| Crystal | Space group | System | Theory | Remark | Result | lab value |
|---|---|---|---|---|---|---|
| TiTaC2 | R-3m | +1.5% biaxial strain in the (0001) plane | PET-OMat-S (machine-learned potential) | - | mean atomic volume 11 Å³/atom | - |
| Mn2Co3Ni3 | P-4m2 | under uniaxial strain of -1% in the [001] direction | GGA-PBE | - | DOS within ~0.2 eV of E_F 1.374 states/eV per atom; maximum site-projected spin moment 2.892 μB; energy difference ΔE with respect to the unstrained lattice 0.379 meV per atom; tension-positive uniaxial stress -1.383 GPa | - |
| cubic Li3Bi | Fm-3m | -1.5% uniaxial strain along [111] | PET-OMat-S (machine-learned potential) | - | lowest q = 0 optical phonon frequency ν_opt (minus sign if imaginary) 150.8 1/cm | - |
| rocksalt InN | - | in the ScN lattice | GGA-PBEsol | without LO-TO splitting | ω_max(Γ) 392 1/cm | InN (F-43m): highest zone-centre phonon 457 cm⁻¹ (film, Raman scattering) |
| hcp Ag | P63/mmc | - | EAM (force field) | - | lowest q = 0 optical phonon frequency ν_opt (minus sign if imaginary) 73.77 1/cm | - |
| Hf2ZrTiSe8 | P-3m1 | -1.2% (0001) biaxial strain | optB88-vdW | - | DOS within ~0.4 eV of E_F 0.192 states/eV per atom; energy difference ΔE with respect to the unstrained lattice 3.097 meV per atom; average in-plane stress (tensile positive) -1.626 GPa | - |
| stishovite (SiO2) | P42/mnm | - | BKS (force field) | - | E − E(C2/c) -98.00 meV per atom | - |
| ordered Ge0.5Si2.5N4 | Pm | under uniaxial strain of +2.4% in the [001] direction | GFN1-xTB (tight binding) | - | mean atomic volume 12 Å³/atom | - |